Compound, Symmetry, Functional, Remark, Result, experiment
ordered Sb0.75As0.25Bi3, "R3m, #160", rMS-RPBEl, doubtful, mean density of states in a window of roughly ±0.4 eV centred on EF 0.211 states/eV per atom, -
MgPSe3, "R-3, #148", r²SCAN+D3(BJ), -, a 6.373 Å; c 20.15 Å; mass per unit volume 4.107 g/cm³; average nearest-neighbor distance 2.298 Å, "a = 6.404, c = 20.194 Å (single crystal, single-crystal X-ray diffraction)"